DFT results

Q: What does DFT-PBE give for Li₂AgSb (100) [Cmcm, No. 63] (8.1 Å film)?
A: The VBM depth below vacuum is 3.45 eV.

Q: What does EAM (force field) give for TiAl₂ [Cmmm, No. 65]?
A: The atomic volume is 16.6 Å³ per atom.
As measured, it has a volume of 16.09 Å³/atom (diffraction).

Q: What does DFT (r2SCAN) give for the S_B defect (6-fold site) in MnIrB₂P₂ [P1, No. 1] (1 in 12)?
A: The density of states within about 0.4 eV of the Fermi energy is 0.269 states/eV per atom, the spin polarization ratio near the Fermi energy is 10.83 %, the total spin magnetic moment of the cell is 9.309 μ_B and the largest single-site spin moment (m_max) is 2.751 μ_B.

Q: What does EAM (force field) give for Co₃Ag [Pm3̄m, No. 221]?
A: The atomic volume is 12.9 Å³ per atom.

Task: estimate the DFT (r2SCAN) result for Al₂NP (112̄0) [R3m, No. 160] (6.9 Å film) (remark: doubtful: it includes the strain energy of another functional's geometry).
Answer: γ_surf 0.57 J/m²

Task: estimate the DFT-PBE result for PbSnO₂ [P2₁/m, No. 11].
Answer: calculated minimum direct band gap 1.559 eV

Task: estimate the DFT-PBEsol result for hcp silver (0001) (14.4 Å film).
Answer: electron work function 4.56 eV
Experiment gives Ag (Fm-3m) a work function of 4.31 eV (zero-temperature intercept of linear fit in T).

Task: estimate the WC result for KNaPdH₄ [I4̄m2, No. 119].
Answer: electron band mass 0.62 m_0

Task: estimate the DFT (LDA) result for the Alᵢ⁰ defect in ordered In₀.₅Ga₀.₂₅Al₀.₂₅N [P2₁, No. 4] (32-atom cell, from the pure elements) (remark: doubtful: it includes the strain energy of another functional's geometry).
Answer: defect formation energy 4.04 eV

Q: What does MACE-MPA-0 (machine-learned potential) give for Ag₃Al₄ [R3m, No. 160]?
A: The atomic volume is 16.8 Å³ per atom.

Task: estimate the hybrid DFT (HSE06) result for an isolated sheet of PbCdI₄ [P2/m, No. 10] (2 layers).
Answer: electron affinity 3.60 eV

Q: What does PET-OMat-S (machine-learned potential) give for LiMoC₂ [R3̄m, No. 166]?
A: The formation enthalpy is 0.54 eV per atom.

Q: What does vdW-DF-cx give for delta′-dititanium nitride?
A: The density of states within about 0.2 eV of the Fermi energy is 0.450 states/eV per atom.

Task: estimate the DFT-PBE result for Sc substituting for Al (site 1 of 5) in GaAl5N3P3 [Cm] (1 in 15).
Answer: unit-cell edge length a 12.70 Å, b lattice parameter 3.567 Å, lattice parameter c 8.564 Å, average distance from the dopant site to its 3 nearest neighbors 2.153 Å and ΔV/V (per-atom volumes) 1.530 %

Task: estimate the PBEsol+D3(BJ) result for AuCu (112̄0) [P6̄m2, No. 187] (7.1 Å film).
Answer: electron work function 4.53 eV

Q: What does DFT (r2SCAN) give for HfNi₃ (0001) [R3̄m, No. 166] (12.7 Å film)?
A: The electron work function is 4.60 eV.